With DFT-PBE, we obtain for the AgNi (11-20) surface [No. 187] (5.5 Å thick) a workfunction of 4.30 eV. Calculations on the CoMnSi (100) surface [No. 62] (5.6 Å thick) with DFT (LDA) yield a workfunction of 4.33 eV. Calculations on the T′-phase lanthanum cuprate (100) surface (10.0 Å thick) with DFT-PBE yield a workfunction of 4.25 eV. With optB86b-vdW, we obtain for a sheet of B2CTe [R3m] (2 layers) (remark: doubtful) a workfunction of 4.46 eV. With rev-vdW-DF2, we obtain for a sheet of GeSb2Se4 [R3m] (2 layers) (remark: doubtful) a workfunction of 4.69 eV. Calculations on the Ti4ZrN5 (001) surface [No. 71] (22.7 Å thick) with DFT-PBEsol yield a workfunction of 3.05 eV. With PBE+D3(BJ), we obtain for an atomically thin sheet of 1T-tantalum disulfide [No. 164] (1L) a workfunction of 5.04 eV. Measurements on TaS2 (P-3m1) find a work function of 5.2 eV. With DFT-r2SCAN, we obtain for the Zn3CaO4 (010) surface [No. 38] (3.9 Å thick) a workfunction of 5.70 eV. With DFT-PBEsol, we obtain for the (100) surface of InBi [P4/nmm] (14.9 Å film) a workfunction of 4.11 eV. With DFT-PBE, we obtain for the W2VSi6 (001) surface [No. 69] (20.4 Å thick) a workfunction of 4.32 eV. Calculations on the (110) surface of AgCoAl [I4mm] (6.1 Å film) with DFT-r2SCAN yield a workfunction of 4.67 eV. With DFT-PBEsol, we obtain for a (100)-oriented film of titanium dioxide (TiO2) (thickness ≈ 9 Å, Se substituted for the outermost O) a workfunction of 5.46 eV.